Computed values

At the r²SCAN level, VIrO4 [Cc] shows a calculated electronic band gap of 0.31 eV. According to r²SCAN, HfSc2CaO6 [P21] has an enthalpy of formation of -3.67 eV per atom. According to r2SCAN+U, Ni3LiK2O8 [Pm] (remark: the magnetic order is undecided) has a maximum on-site magnetic moment of 0.41 μ_B, a net magnetization of 0.07 T and a ferromagnetic stabilization energy relative to the lowest competing magnetic order of 0.0 meV per magnetic atom. According to r²SCAN, Na2NiTiO4 [P2/c] has a calculated electronic band gap of 2.67 eV. According to r²SCAN, Tl3Mo3Te4 [P63/m] (no spin) has a crystallographic density D_x of 7.81 g/cc, an E_coh per atom of 3.58 eV per atom and a total DOS at the Fermi energy of 0.063 per eV per atom. At the r2SCAN+U+rVV10 level, delafossite CuFeO2 [R-3m] shows a net magnetic moment μ of 0.00 μB/atom. Measurements on it find a saturation moment per atom of 1.25 μB (delafossite, rhombohedral, powder, in a saturating field, 8 K, pulsed-field magnetization). According to r2SCAN+U, KMoN2F4 [Cm] has a crystallographic density D_x of 3.14 g/cc and an energy relative to the most stable decomposition products of 214 meV per atom. According to GGA-PBE, Pt9B [P-31m] has a crystallographic density D_x of 19.58 g/cc, an energy relative to the most stable decomposition products of 20 meV per atom, an E_coh per atom of 5.67 eV per atom and a total DOS at the Fermi energy of 1.32 per eV per atom. According to r2SCAN+U, MnHfF6 [Cmcm] (remark: the magnetic order is undecided) has a maximum on-site magnetic moment of 4.26 μ_B, a net magnetization of 0.00 T and a ferromagnetic stabilization energy relative to the lowest competing magnetic order of -0.1 meV per magnetic atom. At the a study of an altermagnet's splitting in HSE06 (with r2SCAN+U+rVV10's k-mesh correction) level, Mn2I3F [C2] (remark: from a coarse k-mesh) shows a mean altermagnetic spin-splitting energy calculated with the HSE06 hybrid functional of 0.059 eV. At the GGA-PBE level, 12R-CrNaCs2F6 shows a cell volume per atom of 18.0 Å³ per atom. Measurements on it find a volume of 17.06 Å³/atom (diffraction). According to r²SCAN, Ca3SrN6 [C2/m] has a cell volume per atom of 15.7 Å³ per atom. At the r²SCAN level, SrSi [P21/c] shows an enthalpy of formation of -0.47 eV per atom. When SrSi (Cmcm) is measured, the formation enthalpy is -103.4 kJ/mol (powder, 298 K, Knudsen effusion mass spectrometry and weight loss). At the r²SCAN level, CoNpC2 [P4/nmm] shows a cell volume per atom of 11.4 Å³ per atom. According to DD-r2SCANH with spin-orbit coupling, SnHgTl2Se4 [I-42m] has a calculated electronic band gap of 1.19 eV. As measured, SnHgTl2Se4 (I-42m) has a band gap of 1.26 eV. According to r²SCAN, CoFe2As3 [Cmc21] has a net magnetic moment μ of 0.00 μB/atom.